Calculated properties

ZrGa2-type Al₂Ti, at 3 GPa by CHGNet 0.3.0 (machine-learned potential) -> mean atomic volume 15.5 Å³/atom; vs experiment: Al2Ti (Cmmm) at ambient pressure: volume 16.09 Å³/atom (diffraction)
Ru₃Ti₅ (space group Im3̄m) by PET-OMat-S (machine-learned potential) -> lowest ω_opt(Γ) (< 0 if imaginary) 155.1 cm⁻¹
GaNi₄Zr₂Sb (space group P3̄m1) by MACE-MPA-0 (machine-learned potential) -> Hill shear modulus 72.10 GPa, modulus of elasticity (Hill average) 187.4 GPa, C11 257.2 GPa, C12 126.1 GPa, C13 95.83 GPa, C33 254.9 GPa
Pb6IrO (space group P-31m) by SevenNet-l3i5 (machine-learned potential) -> E_f -0.08 eV atom⁻¹
CuNi₃Co₃ (space group Cm) by r²SCAN -> magnetization M 1.08 μB/atom
C₁₆H₁₀ZnN₄O₂ (space group P1̄) by r2SCAN+D3(BJ) (remark: doubtful: it relaxed to a cell whose proportions differ from the given one's by over 8%) -> mean atomic volume 9.7 Å³/atom
C4H5N3O2 (space group P1), -1.5% uniaxial strain along [100] by r2SCAN+D3(BJ) -> mean atomic volume 9.3 Å³/atom; vs experiment: unstrained C4H5N3O2 (P1): volume 9.69 Å³/atom (105 K, diffraction)
Li₈Ge (space group I4/mmm) by mBEEF -> E_f -0.17 eV atom⁻¹